r²SCAN run on amorphous Al0.9Mg0.1O1.05N0.26 on GaN (remark: a learned potential made the glass) finished: density of the dielectric = 2.85 g/cc, ion-clamped dielectric constant of the insulator = 2.92
r²SCAN run on orthorhombic CaBi2Ta2O9 finished: mean atomic volume = 13.4 A^3/atom [measured: volume 13.21 Å³/atom (diffraction)]
r²SCAN+rVV10 with HSE06 band edges run on tantalum disulfide (0001) contact on calcium pyrovanadate (001) (remark: this method failed a lab check: a barrier's change between two metals on one substrate) finished: Ec − EF at the interface = 2.85 eV, EF − Ev at the interface = 1.66 eV
r²SCAN run on amorphous silica/GaPt interface (remark: a learned potential made the glass) finished: EWF = 4.34 eV, metal work function after separation from the dielectric = 4.57 eV, unrelaxed W_sep = 0.132 J m⁻²